Calculated properties

Crystal	Symmetry	Case	observed	Functional	Remark	Result
AlBaNbO6Sr	I4/mmm, tetragonal	-	-	DFT (PBEsol)	-	Γ-point frequency of the computational cell's topmost phonon branch 896.0 1/cm
fcc Pt(001) slab	-	11.7 Å thin film	Pt (Fm-3m): mean surface energy = 2.28 J/m² (polycrystal)	CHGNet 0.3.0 (machine-learned potential)	-	surface energy γ 1.28 J/m^2
BGaN2	P3m1, trigonal	lead at the gallium position (PbGa) (site 1 of 3), on 1 of 12 sublattice sites	-	DFT (r2SCAN)	-	a 2.901 Å; c-axis lattice parameter 14.60 Å; average distance from the impurity site to the 4 nearest atoms 2.156 Å; ΔV/V (per-atom volumes) 2.660 %
SnSiO4	I-4	Ag substituting for Si, 1 in 5	-	DFT (PBEsol)	-	net spin magnetisation per cell 1 Bohr magnetons; maximum spin magnetic moment on a single atom 0.157 Bohr magnetons
ordered W0.75Mo0.25Te2	P-6m2, hexagonal	neutral antisite tungsten on the tellurium sublattice (WTe) (site 3 of 4), vs. pure elements, 36 atoms/cell	-	rev-vdW-DF2	-	formation energy 4.31 eV
zincblende GaP(110) slab	F-43m, cubic	3.8 Å thin film	electron affinity = 3.45 eV (single crystal, (110) face, cleaved surface, approximate preliminary value, photoemission)	MS2	-	conduction band minimum below the vacuum level 3.73 eV
titanium tin sulfide TiSnS4	P2/m, monoclinic	neutral tin monovacancy (VSn), vs. pure elements, 24 atoms/cell	-	PBE+D3(BJ)	doubtful: the cell, or its vacuum, may be too small for this result	formation energy 3.16 eV
Ca4Te3Se	Pm-3m	Sb substituting for Se, 1 in 4	-	MACE-MPA-0 (machine-learned potential)	-	substitution energy 2.30 eV
manganese cobalt antimonide MnCoSb4	P2/m, monoclinic	-	-	DFT (PBE)	-	a 5.735 Å; unit-cell edge length b 3.395 Å; c-axis lattice parameter 6.564 Å
GaSSeTl	P3m1, trigonal	ultrathin sheet, 1-layer	-	PBE+D3(BJ)	-	mean nearest-neighbour distance 2.539 Å; z_max − z_min of the atomic positions 5.120 Å; a 3.836 Å
copper silicide Cu3Si	I4/mmm, tetragonal	(100) surface plane, 7.2 Å thin film	-	DFT (PBEsol)	-	calculated VBM–CBM gap 0.00 eV
InPS4	C2, monoclinic	arsenic at the sulfur position (AsS) (site 1 of 2), 5% As-doped, under +0.75% (100) epitaxial strain	-	DFT (PBEsol)	-	a 8.012 Å; unit-cell edge length b 9.021 Å; c-axis lattice parameter 5.645 Å; average nearest-neighbor distance at the doped site 2.306 Å; ΔV/V (per-atom volumes) 0.272 %
ordered YTa0.5Nb0.5O4	C2, monoclinic	phosphorus at the oxygen position (PO) (site 1 of 4), on 1 of 16 sublattice sites	-	r2SCAN+rVV10	-	net spin magnetisation per cell 1 Bohr magnetons; maximum spin magnetic moment on a single atom 0.389 Bohr magnetons
tantalum niobium oxide TaNbO5	P2/m, monoclinic	arsenic at the oxygen position (AsO) (site 5 of 6), doped with 10% arsenic	-	DFT (PBEsol)	doubtful	net spin magnetisation per cell 0.143 Bohr magnetons; maximum spin magnetic moment on a single atom 0.050 Bohr magnetons
lithium silver rhenium iodide LiAgReI6	R3, rhombohedral	ultrathin sheet, 1-layer	-	DFT (LDA)	doubtful: it includes the strain energy of another functional's geometry	formation energy from the elements -0.52 eV/atom
alpha-cristobalite SiO2	P43212	(001) surface, 5.3 Å film	bulk SiO2 (quartz, P3121): band gap = 9.0 eV (approximate)	hybrid DFT (HSE06)	-	calculated VBM–CBM gap 4.98 eV
ordered Ga0.5Al0.5BN2(11-20) slab	P3m1, trigonal	7.2 Å thin film	-	optB88-vdW	-	ionisation energy 5.38 eV
calcium aluminum silicide CaAlSi	-	(11-20)-oriented film, about 10 Å thick, orientation given in the ordered crystal's axes, with strontium in place of the outermost calcium	-	PBE+D4	-	density of states N(E) averaged over approximately EF ± 0.2 eV 0.432 states/eV per atom
lutetium chloride LuCl3	C2/m, monoclinic	-	-	PBE+D3(BJ)	-	⟨ε∞⟩ 2.994
Na2TaNbO6	R3	-	-	MACE-MPA-0 (machine-learned potential)	-	bulk modulus 111 GPa
cubic Rb2GeF6	Fm-3m	-	Rb2GeF6 (phase not stated): refractive index = 1.3961 (at 589 nm, middle principal value)	DFT (PBE)	-	⟨ε∞⟩ 1.947; mean long-wavelength refractive index 1.395; birefringence (ne − no) 0.000
lithium gallium sulfide LiGaS2	I-42d, tetragonal	(110) surface plane, 4.0 Å thin film	LiGaS2 (Pna21): optical gap = 4.02 eV (at 80 K, from a Tauc plot of absorption, on a single crystal)	HSE06@PBE	-	calculated VBM–CBM gap 4.10 eV
ordered Si0.5Ge2.5N4	I-4, tetragonal	-	-	DFT (PBEsol)	-	average electron effective mass 0.26 mₑ
Sc2O2Se	I4/mmm	-	-	hybrid DFT (HSE06)	-	calculated VBM–CBM gap 1.96 eV